DFT results

Task: estimate the r2SCAN+rVV10 result for TaNb2S6 [No. 12].
Answer: colour CIELAB (L*) 64, colour CIELAB (a*) 10, colour CIELAB (b*) 15 and colour CIELAB (C*) 18

Q: What does r²SCAN give for Ta6CoAl2 [No. 189]?
A: The states at the Fermi level per eV per atom of its element (Ta 5d) is 0.55, the states at the Fermi level per eV per atom of its element (Co 3d) is 0.52 and the states at the Fermi level per eV per atom of its element (Al 3p) is 0.099.

Q: What does HSE06 give for Pt2HfO6 [No. 162]?
A: The calculated least direct gap is 3.42 eV, the calculated band gap with spin-orbit coupling is 3.16 eV and the calculated least direct gap with spin-orbit coupling is 3.16 eV.

Q: What does r2SCAN+rVV10 give for SOBr2 [No. 29]?
A: The energy above hull is 0.0 meV/atom, the cohesive energy is 2.66 eV/atom and the density is 3.34 g/cm³.

Q: What does r²SCAN give for Ca2Ni3Ge [No. 194]?
A: The colour CIELAB (L*) is 77, the colour CIELAB (a*) is 6, the colour CIELAB (b*) is 3 and the colour CIELAB (C*) is 6.

Task: estimate the r2SCAN+rVV10 result for C6H16Cl2CuN8O2S2 [P21/c].
Answer: field gradient Vzz (Cu) -11.5 ×10²¹ V/m², field gradient's asymmetry (Cu) 0.18, quadrupole coupling size (Cu) 60.9 MHz, highest NQR line (Cu) 30.6 MHz, field gradient Vzz (O) -12.8 ×10²¹ V/m² and field gradient's asymmetry (O) 0.83

Q: What does r²SCAN give for Sc6P3Se2S [C2/m]?
A: The mean Bader basin volume (Sc) is 10.8 Å³, the mean Bader basin volume (P) is 27.1 Å³, the mean Bader basin volume (Se) is 28.6 Å³ and the mean Bader basin volume (S) is 26.5 Å³.

Task: estimate the r²SCAN result for VMoN2 [No. 194].
Answer: mean Bader basin volume (V) 8.2 Å³, mean Bader basin volume (Mo) 10.6 Å³ and mean Bader basin volume (N) 9.6 Å³

Q: What does r²SCAN give for EuAl2As2O7 [R32]?
A: The site moments (Eu) is 6.80 μB.

Q: What does r2SCAN with spin–orbit coupling give for K3Sc3ZrS8 [No. 166]?
A: The valence spin splitting is 0.00 meV, the valence spin splitting coefficient α is 0.00 eV Å, the conduction spin splitting is 0.00 meV and the conduction spin splitting coefficient α is 0.00 eV Å.

Task: estimate the r²SCAN result for YMgRhSi2 [No. 12].
Answer: bulk modulus 101 GPa

Q: What does r2SCAN+rVV10 give for La2SiTe [No. 166]?
A: The states at Fermi level with spin-orbit coupling is 0.11 per eV per atom.

Task: estimate the r2SCAN+rVV10 result for Ac4Ir2Se [No. 166].
Answer: electrons per atom (filled shells, Se 4p) 4.5 and band centre from the Fermi level (filled shells, Se 4p) -3.53 eV

Task: estimate the HSE06 result for YIrAsO [No. 129].
Answer: calculated band gap 0.00 eV

Task: estimate the r2SCAN shifted to the HSE06 gap result for Sr2TaN3 [No. 36].
Answer: onset of direct absorption at 1 per μm 3.76 eV, calculated onset above band gap 0.48 eV, onset of direct absorption at 10 per μm 4.17 eV, direct absorption at 589 nm 0.00 per μm and efficiency of an ideal solar cell 0.5 μm thick by direct absorption 0.5 %

Task: estimate the HSE06 result for Ag3Sn2Si3P6 [No. 217].
Answer: calculated band gap 0.51 eV

Q: What does r²SCAN give for Ca2Au3As [No. 69]?
A: The width of hyperbolic range is 0.16 eV and the mean interband ε2 from 800 to 2500 nm is 22.

Task: estimate the r²SCAN result for La2Pd6Ga [No. 164].
Answer: electrons per atom (filled shells, La 5d) 2.0, band centre from the Fermi level (filled shells, La 5d) -3.02 eV, electrons per atom (filled shells, La 4f) 0.2, band centre from the Fermi level (filled shells, La 4f) -2.60 eV, electrons per atom (filled shells, Pd 4d) 9.3 and band centre from the Fermi level (filled shells, Pd 4d) -3.19 eV

Q: What does r2SCAN+rVV10 give for Cs2Gd2SeS3 [No. 156]?
A: The distance to the next valence band of its spin is 0.00 eV.

Task: estimate the r2SCAN+rVV10 result for C9H12N6O5 [No. 2].
Answer: electron density of states mass 6.6 m_e, effective density of conduction states at 300 K 4.3e+20 per cm³, distance to the next conduction band 0.01 eV, hole density of states mass 22 m_e, effective density of valence states at 300 K 2.6e+21 per cm³ and distance to the next valence band 0.01 eV

Q: What does r²SCAN give for BaAl2Si2 [No. 62]?
A: The nearest neighbours (Al–Si) is 2.51 Å and the nearest neighbours (Ba–Si) is 3.27 Å.

Q: What does r2SCAN+rVV10 give for AgNb2S4 [No. 156]?
A: The field gradient Vzz (Ag) is -11.2 ×10²¹ V/m² and the field gradient's asymmetry (Ag) is 0.00.

Task: estimate the r2SCAN+rVV10 result for ScZr4Te8 [No. 166] (remark: metallic, and in good metals electrons carry most of the heat).
Answer: bulk over shear modulus 1.53, longitudinal sound speed 3.79 km/s, transverse sound speed 2.24 km/s, mean sound speed 2.48 km/s, Debye temperature 240 K and minimum lattice thermal conductivity 0.49 W/(m K)

Task: estimate the r²SCAN result for Li4CePu3S8 [R-3m].
Answer: electron effective mass 14.00 electron masses

Q: What does r²SCAN give for Mg2CuIn [No. 139]?
A: The wavelength (dip in reflectance) is 670 nm and the reflectance (dip in reflectance) is 77 %.

Task: estimate the r²SCAN result for LaY2RhAl3Si2 [No. 38].
Answer: bulk modulus 95 GPa

Q: What does r2SCAN+U+rVV10 give for Cs2KMnCl6 [No. 139]?
A: The electrons per atom (filled shells, Cs 5p) is 6.0, the band centre from the valence band top (filled shells, Cs 5p) is -6.70 eV, the electrons per atom (filled shells, K 3p) is 6.0, the band centre from the valence band top (filled shells, K 3p) is -11.91 eV, the electrons per atom (filled shells, Mn 3d) is 5.0 and the band centre from the valence band top (filled shells, Mn 3d) is -3.87 eV.

Q: What does r²SCAN give for Ba3Ag3In [No. 63]?
A: The bulk modulus is 30 GPa.

Q: What does r²SCAN give for WNi14Ge [P4/mmm]?
A: The mean Bader charge (W) is 0.79 e, the mean Bader charge (Ni) is -0.07 e and the mean Bader charge (Ge) is 0.24 e.

Task: estimate the r²SCAN result for ZrNi2Rh [P4/mmm].
Answer: field gradient Vzz (Zr) 0.90 ×10²¹ V/m², field gradient's asymmetry (Zr) 0.00, quadrupole coupling size (Zr) 3.84 MHz, highest NQR line (Zr) 1.15 MHz, field gradient Vzz (Ni) 2.25 ×10²¹ V/m² and field gradient's asymmetry (Ni) 0.36

Task: estimate the r2SCAN+rVV10 result for WSe2 [No. 187].
Answer: volume 22.6 Å³ per atom
Measurements on WSe2 (P63/mmc) find a volume of 20.15 Å³/atom (diffraction).

Task: estimate the r²SCAN result for SrCu2Zn [No. 166].
Answer: mean Bader basin volume (Sr) 21.6 Å³, mean Bader basin volume (Cu) 20.4 Å³ and mean Bader basin volume (Zn) 20.1 Å³